First-principles data

DFT-r2SCAN predicts that Cr3Zn2C (space group #213) has a largest local moment of 2.46 Bohr magnetons, a net magnetization of 0.38 T, an abs(P(E_F)) of 26 % and an E(lowest non-FM order) − E(FM) of -288 meV per magnetic atom.

DFT-r2SCAN gives Mg3CAs (space group #221) (remark: the magnetic order is undecided) a largest local moment of 0.21 Bohr magnetons, a net magnetization of 0.08 T, an abs(P(E_F)) of 9 % and an E(lowest non-FM order) − E(FM) of 4 meV per magnetic atom.

DFT-r2SCAN predicts that AgMgF5 (space group #15) has a largest local moment of 0.93 Bohr magnetons, a net magnetization of 0.00 T and an E(lowest non-FM order) − E(FM) of -73 meV per magnetic atom.

DFT-r2SCAN gives VMnCo3Sn (space group #12) (remark: the magnetic order is undecided) a largest local moment of 3.63 Bohr magnetons, a net magnetization of 0.00 T, an abs(P(E_F)) of 0.0 % and an E(lowest non-FM order) − E(FM) of -4 meV per magnetic atom.

r2SCAN+rVV10 gives TiCuSb (space group #63) a largest local moment of 0.73 Bohr magnetons, a net magnetization of 0.00 T, an abs(P(E_F)) of 0.0 % and an E(lowest non-FM order) − E(FM) of -8.3 meV per magnetic atom.

DFT-r2SCAN predicts that NbCoB (space group Pnma) (remark: the magnetic order is undecided) has a largest local moment of 0.33 Bohr magnetons, a net magnetization of 0.13 T, an abs(P(E_F)) of 12 % and an E(lowest non-FM order) − E(FM) of 1 meV per magnetic atom.

r2SCAN+U gives MnF4 (space group I41/a) (remark: the magnetic order is undecided) a largest local moment of 2.36 Bohr magnetons, a net magnetization of 0.00 T and an E(lowest non-FM order) − E(FM) of 0.0 meV per magnetic atom.

r2SCAN+rVV10 predicts that PtSc6Cl10 (space group #12) has a largest local moment of 0.55 Bohr magnetons, a net magnetization of 0.04 T, an abs(P(E_F)) of 55 % and an E(lowest non-FM order) − E(FM) of 11 meV per magnetic atom.

DFT-r2SCAN predicts that A15 Ti3Sb has a largest local moment of 0.59 Bohr magnetons, a net magnetization of 0.42 T, an abs(P(E_F)) of 3 % and an E(lowest non-FM order) − E(FM) of 15 meV per magnetic atom.

DFT-r2SCAN gives TlMgTa2O6 (space group #146) a largest local moment of 0.23 Bohr magnetons, a net magnetization of 0.09 T, an abs(P(E_F)) of 91 % and an E(lowest non-FM order) − E(FM) of 13 meV per magnetic atom.

DFT-r2SCAN predicts that SrVHO2 (space group #123) has a largest local moment of 1.26 Bohr magnetons, a net magnetization of 0.00 T and an E(lowest non-FM order) − E(FM) of -151 meV per magnetic atom. Measurements on it find an ordered moment of 1.56 μB (for V).

r2SCAN+rVV10 predicts that NaMnBi (space group P4/nmm) has a largest local moment of 4.25 Bohr magnetons, a net magnetization of 0.00 T and an E(lowest non-FM order) − E(FM) of -292 meV per magnetic atom. Measurements on it find an ordered moment of 4.58 μB (PbFCl type, for Mn, extrapolated to 0 K).